NaAlSi [#129] by r²SCAN -> density of electronic states g(E) within roughly 0.4 eV on either side of the Fermi level 0.104 states/eV per atom
ordered Sr0.375Ca0.625 [#139] by r2SCAN+D3(BJ) -> density of electronic states g(E) within roughly 0.4 eV on either side of the Fermi level 1.109 states/eV per atom, modulus of rigidity (Hill average) 7.87 GPa, E_VRH 20.25 GPa, mixing energy relative to Sr and Ca in the Fm-3m structure 20.19 meV/atom, Poisson's ratio (Hill) 0.286, longitudinal sound velocity v_l (polycrystalline) 3.579 km s⁻¹
TiTaSi4 [#22], zirconium substituting for titanium, 1 in every 6 substituted by r2SCAN+D3(BJ)-ATM -> density of electronic states g(E) within roughly 0.4 eV on either side of the Fermi level 0.254 states/eV per atom
SnPtSe4 [#164] by PBE+D3(BJ) -> density of electronic states g(E) within roughly 0.4 eV on either side of the Fermi level 0.216 states/eV per atom
CSi3 [P3m1], As substituting for Si (next to 1 C), 1 in 27 by GGA-PBEsol -> density of electronic states g(E) within roughly 0.4 eV on either side of the Fermi level 0.250 states/eV per atom
HfMoN2 [#187], neutral vacancy on the molybdenum sublattice, 36-atom supercell by revPBE -> density of electronic states g(E) within roughly 0.4 eV on either side of the Fermi level 0.476 states/eV per atom
VNbO4 [#109], tungsten substituting for niobium, 16.7% W doping by r²SCAN -> density of electronic states g(E) within roughly 0.4 eV on either side of the Fermi level 0.215 states/eV per atom, degree of spin polarisation around E_F 92.93 %, cell spin magnetic moment 13 μB, largest local spin magnetic moment μ_spin 1.599 μB
Ni2B [#140], gallium substituting for boron, 12.5% Ga doping by LDA -> density of electronic states g(E) within roughly 0.4 eV on either side of the Fermi level 0.661 states/eV per atom
HfZrAs3Se [Cmm2], Si substituting for As (5-fold site), under +3% of biaxial strain in the (110) plane (on the ordered crystal's own axes), 1 in 12 by r²SCAN -> density of electronic states g(E) within roughly 0.4 eV on either side of the Fermi level 0.217 states/eV per atom
CoFe [P3m1], Ni substituting for Co (site 2 of 3), 16.7% Ni by GGA-PBEsol -> density of electronic states g(E) within roughly 0.4 eV on either side of the Fermi level 1.406 states/eV per atom, degree of spin polarisation around E_F -12.57 %, cell spin magnetic moment 20.69 μB, largest local spin magnetic moment μ_spin 2.223 μB
ZrWMo2Si4 [#25], tantalum substituting for tungsten, 1 in every 4 substituted by GGA-PBE -> density of electronic states g(E) within roughly 0.4 eV on either side of the Fermi level 0.515 states/eV per atom
B2 IrAl, gallium substituting for aluminum, 1 in every 16 substituted by r²SCAN (remark: doubtful) -> density of electronic states g(E) within roughly 0.4 eV on either side of the Fermi level 0.242 states/eV per atom
VSiC2 [#156], bismuth substituting for vanadium (site 2 of 2), 25% Bi doping by GGA-PBEsol -> density of electronic states g(E) within roughly 0.4 eV on either side of the Fermi level 0.289 states/eV per atom
hcp Cu, neutral nitrogen interstitial defect, 36-atom supercell by r²SCAN -> density of electronic states g(E) within roughly 0.4 eV on either side of the Fermi level 0.269 states/eV per atom
Pd by LAK (remark: doubtful) -> density of electronic states g(E) within roughly 0.4 eV on either side of the Fermi level 1.513 states/eV per atom
ThAl3 [#194] by r²SCAN -> density of electronic states g(E) within roughly 0.4 eV on either side of the Fermi level 0.456 states/eV per atom
ordered ZrS1.5Te0.5 [#156], antimony substituting for sulfur (site 1 of 3), +3% biaxial strain in the (0001) plane (indexed on the ordered cell), 1 in 12 by PBE+D3(BJ) (remark: doubtful: the average over energy may be far from the value at the Fermi level itself, and can even change the other way) -> density of electronic states g(E) within roughly 0.4 eV on either side of the Fermi level 0.424 states/eV per atom
Ga5Al3N3Sb3As2 [#156] by PBE+D2 -> density of electronic states g(E) within roughly 0.4 eV on either side of the Fermi level 0.203 states/eV per atom
ordered Be5Hf0.5Zr0.5 [#191], neutral hafnium antisite on the beryllium site (site 2 of 3), 36-atom supercell by GGA-PBEsol -> density of electronic states g(E) within roughly 0.4 eV on either side of the Fermi level 0.278 states/eV per atom
diamond-cubic Ge [Fd-3m] by GFN1-xTB (tight binding) -> density of electronic states g(E) within roughly 0.4 eV on either side of the Fermi level 0.060 states/eV per atom, modulus of rigidity (Hill average) 32.76 GPa, E_VRH 84.92 GPa, single-crystal elastic constant C11 103.9 GPa, single-crystal elastic constant C12 52.24 GPa, single-crystal elastic constant C44 38.39 GPa; vs measured: shear modulus = 53 GPa, Young's modulus = 128 GPa, C11 = 124 GPa (diamond, 298 K, ultrasound), C12 = 48.3 GPa (single crystal, 300 K), C44 = 67.1 GPa (single crystal, 298 K)
Ti3IrSi4 [Pm], Zn substituting for Si (site 1 of 4), 1 in 16 by GGA-PBEsol -> density of electronic states g(E) within roughly 0.4 eV on either side of the Fermi level 0.543 states/eV per atom
LiLaSb2 [#129], yttrium substituting for lanthanum, 1 in every 8 substituted by RPBE (remark: doubtful) -> density of electronic states g(E) within roughly 0.4 eV on either side of the Fermi level 0.244 states/eV per atom
La2MgIn9 [#164] by r²SCAN -> density of electronic states g(E) within roughly 0.4 eV on either side of the Fermi level 0.471 states/eV per atom
ordered Ti0.5Zr0.5N [#166], fluorine substituting for nitrogen, 1 in every 14 substituted by GGA-PBE -> density of electronic states g(E) within roughly 0.4 eV on either side of the Fermi level 0.419 states/eV per atom
ordered W0.25Mo0.75STe [#6] by r²SCAN (remark: doubtful: the average over energy may be far from the value at the Fermi level itself, and can even change the other way) -> density of electronic states g(E) within roughly 0.4 eV on either side of the Fermi level 0.311 states/eV per atom
ordered Hf0.5Ti0.5N [#187] by LDA -> density of electronic states g(E) within roughly 0.4 eV on either side of the Fermi level 0.274 states/eV per atom
TiPdAlAs [#31] by SCAN -> density of electronic states g(E) within roughly 0.4 eV on either side of the Fermi level 0.628 states/eV per atom
LuCu5 [#216] by GGA-PBEsol -> density of electronic states g(E) within roughly 0.4 eV on either side of the Fermi level 0.479 states/eV per atom
SnSi9C2 [Cm], neutral C vacancy (next to 4 Si), 36-atom cell by GGA-PBEsol -> density of electronic states g(E) within roughly 0.4 eV on either side of the Fermi level 0.164 states/eV per atom
Hf3Ti2CN4 [R3m] by GGA-PBEsol -> density of electronic states g(E) within roughly 0.4 eV on either side of the Fermi level 0.325 states/eV per atom
HfNbCN [R3m], neutral N vacancy, 28-atom cell by GGA-PBE -> density of electronic states g(E) within roughly 0.4 eV on either side of the Fermi level 0.357 states/eV per atom
CaNi4PbSi2 [#187] by r²SCAN -> density of electronic states g(E) within roughly 0.4 eV on either side of the Fermi level 0.560 states/eV per atom